DFT results

Compound; Space group; Case; Theory; Calculated minimum direct energy gap [eV]; measured
(001) SnGeO4 surface; #14; 4.9 Å film; HSE06@PBE; 2.608; -
(100) Ga2AlPAs2 surface; #44; 8.0 Å film; HSE06@PBE; 2.022; -
rhombohedral GeSe; -; -; DFT (LDA); 0.437; GeSe (orthorhombic layered, Pnma): smallest direct gap = 1.21 eV (300 K, photoreflectance)
Al2PSb; R3m; (11-20) surface, 8.3 Å film; PBE0@PBE; 2.563; -